DFT results

Calculations on MnCo2PdNi4 (space group P-4m2, no. 115) with optPBE-vdW yield a net spin moment of 1.10 Bohr magnetons per atom. With r2SCAN meta-GGA, we obtain for TiAl3-type VPd3 (remark: not the ground state) a net spin moment of 0.31 Bohr magnetons per atom. With HSE06 hybrid DFT, we obtain for Ba4NiAgO8 (space group Cmmm) a net spin moment of 0.02 Bohr magnetons per atom. Calculations on PuCo3 (space group R-3m) with DFT-LDA (remark: doubtful) yield a net spin moment of 0.45 Bohr magnetons per atom. Experimentally, MnCoGe (Pnma) has a saturation moment per atom of 1.387 μB (polycrystal, 5 K, SQUID magnetometry). With MS-PBEl, we obtain for MnCoGe (space group P-62m) a net spin moment of 1.39 Bohr magnetons per atom. With r2SCAN meta-GGA, we obtain for Rb2UF6 (space group P-62m, no. 189) a net spin moment of 0.22 Bohr magnetons per atom. Calculations on Mn3Co3Ni2 (space group Immm, no. 71) (+3% (100) biaxial strain) with HSE12s yield a net spin moment of 2.27 Bohr magnetons per atom. With WC+SOC, we obtain for CrIr (space group P4/mmm) (on the lattice of VIr) a net spin moment of 0.00 Bohr magnetons per atom.